Computed values

r2SCAN gives rhombohedral perovskite CsGeI$_{3}$ a cohesive energy of 2.60 eV atom⁻¹.

MS2 gives spinel ZnCr$_{2}$S$_{4}$ a theoretical energy gap of 1.6 eV.

vdW-DF3-opt2 predicts that Re$_{3}$B (Cmcm) has a formation energy per atom of -0.2 eV atom⁻¹.

In experiments on Pb2VO2(SeO3)2Cl (P21), the volume is 15.75 Å³/atom (293 K, diffraction). revPBE gives Pb$_{2}$VO$_{2}$(SeO$_{3}$)$_{2}$Cl (P2$_{1}$) (remark: it relaxed far from the starting structure) a cell volume per atom of 19 Å^3/atom.